Calculated properties

| formula | space group | case | theory | remark | result | experiment |
|---|---|---|---|---|---|---|
| F2 H1 P1 | P2$_1$2$_1$2$_1$, no. 19 | -1.5% biaxial strain parallel to (001) | PET-OMat-S+D3(BJ) (machine-learned potential) | - | energy relative to the unstrained cell 0.545 meV/atom; mean in-plane stress, positive in tension -0.469 GPa | - |
| Ba1 Ca2 S3 | P$\bar{3}$m1, no. 164 | - | GGA-PBEsol | without LO-TO splitting | highest zone-center phonon 299 cm-1 | - |
| Al1 Au1 Te2 | R$\bar{3}$m, no. 166 | - | GGA-PBE | - | density of states within about 0.2 eV of the Fermi level 0.455 states/eV per atom; mean Fermi velocity 7.176 10⁵ m/s | - |
| ordered Ba$_{0.5}$Ca$_{0.5}$RuO$_3$ | P4/mmm, no. 123 | - | SevenNet-l3i5 (machine-learned potential) | - | shear modulus (Hill average) 53.08 GPa; Young's modulus (Hill average) 143.0 GPa; elastic constant C11 251.9 GPa; elastic constant C12 132.2 GPa; elastic constant C13 119.2 GPa; elastic constant C33 182.3 GPa | - |
| La4 N2 S3 | Pnnm, no. 58 | - | GGA-PBE | - | lattice constant a 6.798 Å; lattice constant b 15.58 Å; lattice constant c 4.079 Å; density 5.225 g/cm³; mean distance to the nearest neighbour 2.574 Å | a = 6.42, b = 15.814, c = 4.099 Å (single crystal, single-crystal X-ray diffraction, on the paper's own axes) |
| C2 Ge2 Pb1 Si3 | P3m1, no. 156 | - | revPBE+D3(BJ) | - | volume 17.2 Å³/atom | - |
| Ge2BiSbTe5 | Cm | - | PET-OMat-S (machine-learned potential) | - | volume 33.2 Å³/atom | - |
| Cu1 Mg1 O6 Zn4 | P3m1, no. 156 | - | MACE-MPA-0 (machine-learned potential) | - | volume 12.3 Å³/atom | - |
| Sn4C3Ge | R3m | - | rev-vdW-DF2 | - | formation energy 0.75 eV/atom | - |
| As1 Ga6 P5 | P3m1, no. 156 | - | GGA-PBEsol | - | hole mass (harmonic mean over directions) 0.211 m_e | - |
| ScGaAlN3 | Imm2 | - | rSCAN | - | calculated smallest direct gap 2.506 eV | - |
| Ag3 In3 Sn2 | Pmm2, no. 25 | P = 4 GPa | r2SCAN meta-GGA | - | volume 21.9 Å³/atom | - |
| paraelectric lithium tantalate | - | - | HSE06@PBE | - | calculated band gap 5.10 eV | LiTaO3 (R3c): band gap = 4.64 eV (optical absorption edge) |
| Nb1 Si1 W1 | P$\bar{6}$2m, no. 189 | - | PET-OMat-S (machine-learned potential) | - | bulk modulus 222 GPa | - |
| Al2 Si2 Sr1 | P$\bar{3}$m1, no. 164 | +3% biaxial strain parallel to (0001) | GGA-PBE | - | strain normal to the (0001) plane -1.705 % | - |
| ordered Ba$_{0.5}$Ca$_{0.5}$SnO$_3$ | Amm2, no. 38 | - | r2SCAN meta-GGA | without LO-TO splitting | highest zone-center phonon 788 cm-1 | - |
| Al1 As3 Ga1 In1 | P3m1, no. 156 | same cell size and shape as InGaAlSb$_3$ | GGA-PBE | - | elastic constant C44 21.68 GPa; Poisson's ratio (Hill average) -0.003; longitudinal speed of sound in a polycrystal 3.462 km/s; transverse speed of sound in a polycrystal 2.452 km/s; elastic Debye temperature 248.6 K | - |
| Mg1 S2 | R$\bar{3}$m, no. 166 | C2/m before relaxation | GGA-PBE | - | energy relative to the R-3m structure 0.00 meV/atom | - |
| Fe2 Ni1 Pd1 Pt2 | Cm, no. 8 | uniaxially strained by +2.4% along [100] | EAM (force field) | - | energy relative to the unstrained cell 2.116 meV/atom; uniaxial stress, positive in tension 2.349 GPa | - |
| HfZrSSe3 | P3m1 | +1.5% biaxial strain in the (0001) plane | optB88-vdW | - | lowest optical phonon at the zone centre (negative if imaginary) 20.29 cm⁻¹ | - |
| Fe2 Ni3 | P$\bar{3}$m1, no. 164 | - | EAM (force field) | - | volume 10.9 Å³/atom | - |
| ordered Sn$_{0.5}$Si$_{0.5}$O$_2$ | P2$_1$/c, no. 14 | - | HSE06@PBE | - | calculated band gap 4.07 eV | - |
| TiTa | Cmmm | +2.4% uniaxial strain along [100] | GGA-PBE | without LO-TO splitting | highest zone-center phonon 176 cm-1 | - |
| LaAsO$_4$ (lanthanum arsenate) | I4$_1$/amd, no. 141 | P = 12 GPa | HSE06+D3(BJ)-ATM | - | calculated band gap 6.34 eV | - |